Simulation summary

1. NbCu2N2Br in P-6m2, hexagonal, (10-10)-plane biaxial strain: +1.5%: PET-MAD-S 1.6 (machine-learned potential) volume 13.2 Å³/atom
2. MgMnTe2 in P-4m2, -1.2% uniaxial strain along [001]: r²SCANh theoretical band gap 3.29 eV
3. MoZrCN in R3m, rhombohedral: SCAN density of states within about 0.2 eV of the Fermi level 0.368 states/eV per atom, mean Fermi velocity 5.033 10⁵ m/s
4. AgCoCa2 in P4/mmm, tetragonal, (001)-plane biaxial strain: -1%: PBEsol magnetic moment 0.15 μB/atom
5. Te in Pm-3m, started as Pm-3m: PBE+D3(BJ) theoretical band gap 0.00 eV [measured: Te (P3121): band gap 0.34 eV (direct)]
6. MoWS4, 2D sheet, in-plane uniaxial ε = +1.5%, ⊥ shortest lattice translation: PBEsol (remark: without LO-TO splitting) highest zone-center phonon 457 cm-1
7. Zr2CuScO6 in I-42m, tetragonal: SevenNet-l3i5 (machine-learned potential) (remark: without LO-TO splitting) highest zone-center phonon 799 cm-1
8. Ga5P2Bi3 in Imm2, orthorhombic, (100) biaxial strain, ε∥ = -4.5%, ε⊥ = 0: WC (remark: doubtful: the k-mesh, or the interpolation on it, may be too coarse) density of states within about 0.2 eV of the Fermi level 0.059 states/eV per atom
9. PbGe4Se3Te2 in R3m, rhombohedral, (0001)-plane biaxial strain: +1.2%: PBEsol volume 25.1 Å³/atom
10. Cr2MgO4 in I41/amd, tetragonal, (001)-plane biaxial strain: +3%: LDA magnetic moment 0.00 μB/atom
11. NbNiSi in F-43m, at 6 GPa: LDA density of states within about 0.2 eV of the Fermi level 0.868 states/eV per atom, mean Fermi velocity 3.330 10⁵ m/s
12. Pb2Si3C3Sn2 in P3m1, trigonal: rev-vdW-DF2 density 6.870 g/cm³, mean distance to the nearest neighbour 2.167 Å, lattice constant a 3.245 Å, lattice constant c 20.46 Å, mean distance from the Pb site to its first shell of neighbours 3.126 Å
13. PbRuO3 in R3m, on the lattice of PbZrO3: WC magnetic moment 0.38 μB/atom
14. AlGaO3 in R3, rhombohedral: HSE06@PBE theoretical band gap 5.31 eV [measured: AlGaO3 (alloy, R-3c): band gap 6.45 eV (film, XPS energy-loss onset)]
15. HfGe2SiO8 in Pmmm, orthorhombic: PBE lowest optical phonon at the zone centre (negative if imaginary) 71.47 cm⁻¹
16. TlGaSeTe in P-6m2, +3% biaxial strain in the (0001) plane, other dimensions held: PBE+D3(BJ) mean distance to the nearest neighbour 2.681 Å, shortest distance from Tl to its first shell of neighbours 2.759 Å, longest distance from Tl to its first shell of neighbours 2.887 Å
17. SnGe4Si7 in Cm, monoclinic: GFN1-xTB (tight binding) (remark: without LO-TO splitting) highest zone-center phonon 449 cm-1
18. CdSn4SeTe4 in I4mm: PET-MAD-S 1.6 (machine-learned potential) (remark: without LO-TO splitting) highest zone-center phonon 134 cm-1
19. InSrP in P-6m2, hexagonal: PBEsol (remark: doubtful: it includes the strain energy of another functional's geometry) formation energy -0.52 eV/atom
20. Mo7NbN8 in P3m1, trigonal: SevenNet-l3i5 (machine-learned potential) volume 10.4 Å³/atom
21. Mo2S3Se in P3m1, trigonal, ε_[11-20] = -0.5%, uniaxial: PBE+D3(BJ) energy relative to the unstrained cell 0.335 meV/atom, uniaxial stress, positive in tension -1.056 GPa
22. VGaTe4 in P2/m, monoclinic: PBE+D3(BJ) magnetic moment 0.00 μB/atom
23. Ti5Hf3N8 in Pmmm, orthorhombic: PBE longest distance from Hf to its first shell of neighbours 2.225 Å
24. BaAl2SnO6 in P4/mmm, at 12 GPa: rigid-ion Morse (force field) volume 10.2 Å³/atom